* Li2CdGeSe4 (I-4, No. 82): r²SCAN+rVV10 total magnetic moment per atom 0.00 μB/atom
* BaInAlTe4 (P4/nbm): r²SCAN+rVV10 mass density 5.25 g/cc, E_hull (compound itself excluded from the hull) 12 meV per atom, E_coh per atom 3.66 eV atom⁻¹
* perovskite sodium magnesium hydride: HSE06 calculated bandgap energy 4.54 eV
* KNaBa2V2O8 (P-3m1, No. 164): derived from our DFT code (HSE06), and from the study of self-trapping (r²SCAN, with the carrier's self-interaction removed) calculated bandgap minus the depth of the self-trapped hole (STH) level 3.01 eV
* MgF2 (Pa-3), (111) surface: r2SCAN surface energy per unit area 0.70 J/m2
* NaYPo2 (R-3m), interstitial H: the study of a defect (r²SCAN+rVV10, against HSE06's band edges) defect formation enthalpy at mid-gap EF under the growth conditions most favourable to the defect 1.40 eV
* NiSi2/Si (type A, 1/3 P in plane 2, doping 2.5 × 10²⁰ cm⁻³): VASP (PBE) n-type barrier height φBn -0.160 eV, depth at which the Fermi level lies in the slab's own bands 0.16 eV, log10 of the p-type specific contact resistance -7.92 Ω cm²
* EuCu5 (P6/mmm, No. 191): r2SCAN maximum local moment m_max 6.73 μ_B, magnetization 0.93 T, absolute value of the spin polarization at EF 22 %, energy of the lowest non-ferromagnetic order relative to the ferromagnetic state 15 meV per magnetic atom; vs observed: ordered moment 7 μB (single crystal, for Eu, 2 K, saturation magnetisation), saturation moment per atom 1.167 μB (single crystal, 2 K, saturation magnetisation)
* calcium magnesium silicide (P63/mmc, No. 194): r2SCAN mass density 2.24 g/cc, E_hull (compound itself excluded from the hull) 94 meV per atom, E_coh per atom 3.24 eV atom⁻¹, N(EF) 0.10 per eV per atom
* RbBaScSi2O7 (P21/m): r2SCAN cell volume per atom 14.1 A^3/atom
* NdTmSiO5 (P21/c): r2SCAN (remark: 4f levels left out) calculated bandgap energy 5.31 eV
* Pb3Ta2Nb2O13 (Pmma, No. 51), K_{Pb}: r²SCAN, against HSE06's band edges EC − ED 2.46 eV, acceptor ionization energy ΔEA from the valence band edge 1.15 eV, depth of the defect's deepest level from the nearer band edge 1.15 eV
* Y2NBr2 (P-3m1, No. 164), nonmagnetic calculation: rev-vdW-DF2 cell volume per atom 22.2 A^3/atom
* SnMe3(NEt2), 250 °C: B3LYP-D3(BJ) saddle energies with OrbMol vibrations in transition-state theory and a hole-coating simulation log₁₀ of the saturation dose for coating the hole, in Pa·s 1.51
* SiO2 molecular sieve with the ATO structure at 8 bar and 340 K, 20% Xe, balance Kr, regeneration at 0.02 bar: VASP (PBE-D3) working capacity (WC) 0.694 mmol/g
* KScSeS (P3m1), (10-10) surface: r²SCAN+rVV10 surface energy per unit area 0.60 J/m2